Within r²SCAN+rVV10, monoclinic ordered Ba0.625Sr0.375CaSi (Pm) is found to have a G of 23 GPa and a modulus of elasticity in tension of 56 GPa.
Within r2SCAN meta-GGA, hexagonal RbC9 (P63/mmc) is found to have a G of 69 GPa and a modulus of elasticity in tension of 169 GPa.
Within r2SCAN meta-GGA, tetragonal HfScN2 (P4/nmm) is found to have a G of 185 GPa and a modulus of elasticity in tension of 444 GPa.
Within r²SCAN+U, rhombohedral Ti5Ca3O12 (R-3c) is found to have a G of 60 GPa and a modulus of elasticity in tension of 154 GPa.
CaY2Hf3Te3 (I4/mmm) was studied in r2SCAN meta-GGA, where its G equals 35 GPa and its modulus of elasticity in tension equals 90 GPa.
Within r2SCAN meta-GGA, orthorhombic Al3Mo4B4 (Immm) is found to have a G of 138 GPa and a modulus of elasticity in tension of 345 GPa.
Within r2SCAN meta-GGA, Y2Si2O7 (Fd-3m) is found to have a G of 143 GPa and a modulus of elasticity in tension of 360 GPa. When Y2Si2O7 (C2/m) is measured, the shear modulus is 65 GPa. When Y2Si2O7 (beta (type C), C2/m) is measured, the Young's modulus is 188 GPa (ceramic, 300 K, nanoindentation).
Within r²SCAN+rVV10, monoclinic HfNa2Te3 (C2/m) is found to have a G of 21 GPa and a modulus of elasticity in tension of 51 GPa.